* F₇PbSb [No. 2]: rVV10 atomic volume 14.2 Å³/atom
* indium titanium selenide (In₂TiSe₃) [No. 11]: rev-vdW-DF2 formation energy per atom -0.72 eV per atom
* MgIrRhAl intermetallic [No. 216], (001) in-plane biaxial strain of +2%: PBEsol atomic volume 14.1 Å³/atom
* Mn4N [Pm-3m], +1.5% biaxial strain in the (110) plane: r2SCAN magnetic moment per atom 2.83 μB/atom; vs experiment: unstrained Mn4N (Pm-3m): saturation moment per atom 0.2 μB
* Al₂Br₃FH₂ [No. 156]: MN12-SX calculated min. direct gap 3.968 eV
* Ge [No. 96], (100) in-plane biaxial strain of +3%: PET-OMat-S (machine-learned potential) atomic volume 22.8 Å³/atom; vs experiment: unstrained Ge (P43212): volume 20.45 Å³/atom (diffraction)
* LiSmS2 [P4/mmm]: MACE-MPA-0 (machine-learned potential) energy difference ΔE with respect to the R3̄m ordered configuration 67.47 meV/atom
* ordered CaAl₁.₅Ga₂.₅ [No. 3]: PET-OMAD-S (machine-learned potential) (remark: without LO-TO splitting) ω_max(Γ) 372 cm⁻¹
* Na₃SbTe₄ [No. 12], at the lattice parameters of Ag₃SbTe₄: r2SCAN-L DOS within ~0.2 eV of EF 0.854 states/eV per atom
* CaGeN₄SiZn [No. 82], (001) plane strained biaxially by +2%, remaining dimensions unchanged: HSE06 calculated min. direct gap 3.607 eV, strain energy 10.47 meV/atom, mean in-plane normal stress in the tension-positive convention 7.110 GPa
* O₆Pb₃Se [No. 148]: WC formation energy per atom -0.95 eV per atom
* palladium sulfide (PdS) [No. 194], (0001) plane strained biaxially by +2%, remaining dimensions unchanged: r2SCAN lowest optical-branch frequency at the BZ center (negative for an imaginary mode) 71.52 cm⁻¹